Computed values

| compound | space group | theory | mean atomic volume [Å^3/atom] | expt. |
|---|---|---|---|---|
| scheelite-type BaWO4 | I41/a | DFT-r2SCAN | 17 | - |
| CaSb2Te4 | R-3m | HSEsol | 32 | - |
| Cd2PbI6 | R-3 | r2SCAN+rVV10 | 38 | - |
| CdPo | F-43m | DFT-r2SCAN | 38 | volume 37.01 Å³/atom (diffraction) |
| Sr2ZnMoO6 | P21/c | DFT-r2SCAN | 12 | Sr2ZnMoO6 (I4/m): volume 12.46 Å³/atom (diffraction) |
| HgAuPd2 | Fm-3m | DFT-r2SCAN | 17 | - |
| WZnSrBaO6 | F-43m | DFT-r2SCAN | 13 | - |
| GaNi2Pu | Pmma | r2SCAN+rVV10 | 16 | - |
| NpGe3 | Pm-3m | DFT-r2SCAN | 19 | - |
| Ag8PbCd3Zn12Ga8S32 | P1 | r2SCANh | 21 | - |
| Al2InN3 | Cmc2_1 | DFT-HSE06 | 12 | - |
| BeHg3S4 | I-42m | DFT-PBEsol | 22 | - |